DFT results

## Zr3PbN (Cmcm)
r2SCAN meta-GGA results
volume: 18.9 Å³ per atom

## ScRu2Al (P4/mmm), (001) surface plane
r2SCAN meta-GGA results
surface energy: 2.24 J/m²

## Ga2SnTe (I-42d)
LAK results
computed excess of the least direct gap over the band gap in LAK: 0.00 eV

## alpha-zinc metaphosphate (C2/c)
r2SCAN meta-GGA results
lattice thermal conductivity along a at 300 K by the Boltzmann equation in r2SCAN: 2.77 W/(m K)
lattice thermal conductivity along b at 300 K by the Boltzmann equation in r2SCAN: 2.56 W/(m K)
lattice thermal conductivity along c at 300 K by the Boltzmann equation in r2SCAN: 7.76 W/(m K)
free path beyond which half of the heat is carried at 300 K by the Boltzmann equation in r2SCAN: 8.4 nm
mean lattice thermal conductivity with one isotope of each element at 300 K by the Boltzmann equation in r2SCAN: 4.27 W/(m K)
share of the heat-carrying phonons' scattering that is by four-phonon collisions at 300 K by the Boltzmann equation in r2SCAN: 14.1 %

## cubic potassium hexafluoromanganate
HSE06 hybrid DFT results
highest vibration at Γ, without the longitudinal shift, in HSE06: 633 cm⁻¹
strength of the strongest infrared line in HSE06: 1333 km/mol per formula unit
strength per volume of all the infrared lines in HSE06: 12.18 km/mol per Å³
share of the strongest infrared line in the strength of all, in HSE06: 77 %
frequency of the strongest infrared line in HSE06: 633 cm⁻¹

## LaAuAl (Pnma)
r2SCAN meta-GGA results
net moment: 0.00 μB per atom

## Ca2N (dicalcium nitride) (R-3m)
optB86b-vdW results
volume: 23.2 Å³ per atom
expt.: volume 24.02 Å³/atom (298 K, diffraction)

## B2 NiAl (Pm-3m)
DFT (PBEsol) results
density: 6.07 g/cm³
energy above competing phases: -55 meV/atom
states at Fermi level: 0.40 per eV per atom
expt.: density 5.9 g/cm³ (298 K)

## AlB2-type MnB2 (P6/mmm)
r2SCAN meta-GGA results
density: 5.38 g/cm³
energy above competing phases: 3 meV/atom
cohesive energy: 5.54 eV/atom
states at Fermi level: 0.08 per eV per atom
expt.: density 5.37 g/cm³ (X-ray density)

## Ca3ZnO4 (P4/mmm)
DD-r2SCANH with spin-orbit coupling results
excess of the least direct gap over the band gap by DD-r2SCANH: 0.30 eV

## CaIn2Bi (P4/mmm)
r2SCAN+rVV10 results
density: 7.24 g/cm³
energy above competing phases: 38 meV/atom
cohesive energy: 2.97 eV/atom
states at Fermi level: 0.38 per eV per atom

## hexagonal Mn5Si3 (P63/mcm)
r2SCAN meta-GGA results
bulk modulus: 147 GPa

## Mg2Zr5O12 (P-1)
r2SCAN meta-GGA results
density: 5.20 g/cm³
energy above competing phases: 44 meV/atom
cohesive energy: 7.01 eV/atom

## orthorhombic zinc silicon nitride (Pna2_1)
evGW0 from r2SCAN results
least direct gap by evGW0: 5.80 eV

## Sr2ZnSbP (Cmc21)
r2SCAN+rVV10 results
computed band gap: 0.35 eV

## Ag2HgSiTe2Se2 (C2)
r2SCAN+rVV10 results
density: 6.44 g/cm³
energy above competing phases: 67 meV/atom
cohesive energy: 2.98 eV/atom

## HfZrN (P3m1)
r2SCAN meta-GGA results
volume: 15.9 Å³ per atom

## Co3Ni (P6_3/mmc)
G₀W₀@PBEsol results
lifetime of electrons at 2 eV by G0W0 from PBEsol: 3.0 fs
inelastic mean free path of electrons at 2 eV by G0W0 from PBEsol: 2.8 nm
inelastic mean free path of electrons at 5 eV by G0W0 from PBEsol: 1.3 nm
lifetime of holes at 2 eV by G0W0 from PBEsol: 2.5 fs
inelastic mean free path of holes at 2 eV by G0W0 from PBEsol: 0.5 nm
ratio of majority to minority electrons' paths at 2 eV by G0W0 from PBEsol: 9.4

## Hf4BN3 (C2/m), (31-1) surface
r2SCAN meta-GGA results
surface energy: 1.68 J/m²

## hexagonal gadolinium indate
r2SCAN with the gap of HSE06, with independent particles results
film's extinction coefficient k at 193 nm: 0.45
film's refractive index n at 193 nm: 2.27

## NaSbI4 (P2/c)
r2SCAN+rVV10 results
energy of formation: -0.73 eV per atom

## sodalite-type Ca4Al6O12Te
r2SCAN meta-GGA results
bulk modulus: 93 GPa

## BaAu3Cd2 (Pnma), (100) surface plane
r2SCAN meta-GGA results
surface energy: 0.68 J/m²

## joséite-B (Bi4Te2S)
rev-vdW-DF2 results
energy of formation: -0.21 eV per atom